compound & space group & case & method & remark & result & measured \\
\hline
LiYF4 & I41/a & - & HSE06 & - & calculated band gap 10.41 eV & band gap = 10.3 eV (scheelite, single crystal) \\
LiNbO3-type magnesium titanate & - & - & DD-RSH-CAM & - & calculated band gap 6.45 eV & MgTiO3 (R-3): band gap = 3.7 eV (298 K) \\
Nb$_{6}$AlSn (312) & No. 200 & - & r²SCAN & - & specific surface energy 2.14 J m⁻² & - \\
ZrMnPd$_{6}$ & No. 123 & - & r²SCAN & the magnetic order is undecided & magnetic moment per atom 0.57 μB per atom & - \\
CaFe2O4-type calcium gallate & - & - & G0W0 with the Bethe-Salpeter equation (from r2SCAN) & estimated for the indirect exciton, with the direct one at 5.58 eV & calculated E$_{g}$^opt (G0W0+BSE) 5.44 eV & - \\
calcite-type iron borate & No. 167 & - & HSE06 & - & E$_{f}$ -2.12 eV/atom & - \\
Mn$_{2}$FeGe$_{3}$ & No. 65 & B in an interstitial position (B$_{\mathrm{i}}$) & r²SCAN & - & binding energy of a single interstitial B atom -1.54 eV; change in cell volume induced by one extra boron atom 3.5 Å^3; change in total magnetization of the cell upon insertion of one B atom 0.74 μB & - \\
AgCu2AsTe4 & I-4 & - & r2SCAN+rVV10 & - & magnetic moment per atom 0.00 μB per atom & - \\
Zr12TiSn3O32 & I-43m & - & r²SCAN & - & theoretical density 6.23 g/cm^3; energy above the lowest-energy combination of other phases 41 meV/atom; cohesive energy per atom 6.94 eV/atom & - \\
Cu2MnTe3 & P21/m & - & r²SCAN & - & max. atomic moment 3.90 μB; magnetization 0.28 T; absolute spin polarisation at the Fermi level 54 %; E(lowest non-FM order) − E(FM) 17 meV per magnetic atom & - \\
PuSi & Pnma & - & r²SCAN & - & volume per atom 22.4 Å^3/atom & volume = 21.85 Å³/atom (diffraction) \\
Sr$_{2}$AlO$_{3}$Br & No. 14 & - & an estimate of Ce³⁺'s light (r2SCAN+U ΔSCF and a learned potential's force constants) & - & Ce(III) luminescence Stokes shift (est.) 0.31 eV; est. emission FWHM per band (Ce³⁺ doublet, 300 K) 222 meV & - \\
SnGe$_{3}$O$_{8}$ & No. 154 & - & HSE06, on r2SCAN's cells & - & change in the HSE06 energy gap upon 1% in-plane stretching 2.0 meV & - \\
Cd$_{2}$TeSe & No. 160 & - & r2SCAN+rVV10 & - & theoretical density 5.70 g/cm^3; energy above the lowest-energy combination of other phases 19 meV/atom; cohesive energy per atom 2.57 eV/atom & - \\
Pt$_{2}$NiSi & No. 62 & - & r²SCAN & - & E$_{f}$ -0.51 eV/atom & - \\
Ba3Pd2As3 & Cmcm & - & r2SCAN+rVV10 & - & magnetic moment per atom 0.00 μB per atom & - \\